## elemental silicon-I(111) slab, 12.6 Å thick hydrogen-passivated film
HSE06 results
theoretical minimum direct band gap: 2.448 eV
experiment: bulk Si (Fd-3m): smallest direct gap 3.3 eV (298 K)

## SnSiS2Se2 (C2), Cl substituting for Se, 25% Cl
PBEsol results
total magnetic moment per cell: 0.990 μ_B
maximum local spin moment: 0.145 μ_B

## Ga3AlN3P (No. 156)
r²SCAN results
density of electronic states g(E) within roughly 0.4 eV on either side of the Fermi level: 0.051 states/eV per atom

## BiSbTe3 (No. 160), 2D sheet, 3L
PBE+D3(BJ) results
remark: doubtful
CBM depth below vacuum: 4.4 eV

## GaAlNAs(11-20) slab (No. 156), 5.4 Å slab
SevenNet-0 (machine-learned potential) results
surface energy σ: 0.3 J m-2

## Pb3S2Se(11-20) slab (No. 164), 8.4 Å slab
HSE06 results
CBM depth below vacuum: 3.2 eV

## ordered Mg0.8Cd0.2O (No. 87), Cu_Cd defect, 1-in-4 replacement
r²SCAN+D3(BJ) results
total magnetic moment per cell: 1 μ_B
maximum local spin moment: 0.657 μ_B

## RuTe2 (ruthenium ditelluride) (No. 205)
PBE0@PBE results
remark: doubtful: the step to a band edge, which was taken from another method's bands, may not hold here
theoretical minimum direct band gap: 1.497 eV

## Co3Ni3Sn4Te3S (No. 8)
PBEsol results
formation energy: -0.2 eV atom⁻¹

## TaPbS2(11-20) slab (No. 194), 8.2 Å slab
PBE results
remark: doubtful
density of electronic states g(E) within roughly 0.2 eV on either side of the Fermi level: 0.466 states/eV per atom

## In2Ga2Sb3P (R3m)
SevenNet-l3i5 (machine-learned potential) results
Voigt–Reuss–Hill shear modulus: 18.22 GPa
VRH-averaged elastic modulus E: 46.82 GPa
C11: 61.09 GPa
C12: 22.71 GPa
C13: 21.76 GPa
C33: 72.20 GPa

## Co2Cu(001) slab (No. 12), 11.3 Å slab
RPBE results
WF: 4.3 eV

## GaTe, neutral Ga vacancy in a sheet, 36-atom cell, Te-rich
PET-OMat-S (machine-learned potential) results
ΔE_f: 1.0 eV

## FeSb2 (iron diantimonide) (No. 58), (001)-oriented surface, 6.2 Å slab
PBEsol results
remark: doubtful
nearest-neighbor distance averaged over all atoms: 2.440 Å
vertical distance between the film's topmost and bottommost nuclei: 4.521 Å
minimum distance between any two atoms: 2.418 Å

## Ga4AlP4N (No. 8)
PBE results
effective mass of electrons: 0.11 m₀

## TiMo(010) slab (No. 65), 9.3 Å slab
PBE results
nearest-neighbor distance averaged over all atoms: 2.677 Å
vertical distance between the film's topmost and bottommost nuclei: 6.973 Å
minimum distance between any two atoms: 2.675 Å

## ordered Ge0.8Si0.2 (No. 12), Si_Ge^0 defect (site 4 of 4), calculated in a cell of 30 atoms
HSE06@PBE results
theoretical widest band gap in the vicinity of the Fermi level: 0.783 eV
theoretical energy gap between occupied and unoccupied states: 0.783 eV
experiment: undoped Ge0.8Si0.2 (alloy, Fd-3m): band gap 0.86 eV (single crystal)

## Hf5C2N3 (No. 12), O_N defect (site 1 of 2), 1-in-9 replacement
r²SCAN results
remark: doubtful: it includes the strain energy of another functional's geometry
substitution energy: -1.3 eV

## TiSnS4 (No. 10)
LDA results
density of electronic states g(E) within roughly 0.2 eV on either side of the Fermi level: 0.191 states/eV per atom

## CsCl-type LaZn (No. 221)
PBE results
V/N: 27 A^3/atom
experiment: volume 26.37 Å³/atom (diffraction)

## orthorhombic zinc silicon nitride (No. 33)
PBEsol results
formation energy: -0.9 eV atom⁻¹

## VCoSi(010) slab (No. 62), 7.1 Å slab
PBE results
density of electronic states g(E) within roughly 0.2 eV on either side of the Fermi level: 1.335 states/eV per atom

## AsSbSTe2, S_As^0 defect in a sheet, +1.5% in-plane biaxial strain, 35-atom supercell
PBE+D3(BJ) results
theoretical widest band gap in the vicinity of the Fermi level: 0.647 eV
theoretical energy gap between occupied and unoccupied states: 0.000 eV

## HfSn2SiO8 (No. 35), Al_Sn defect (site 1 of 2), 1-in-8 replacement
PBEsol results
lattice parameter a: 6.522 Å
lattice parameter b: 6.547 Å
length of lattice vector c: 6.133 Å
average distance from the dopant site to its 6 nearest neighbors: 1.972 Å
volume change per atom: -1.490 %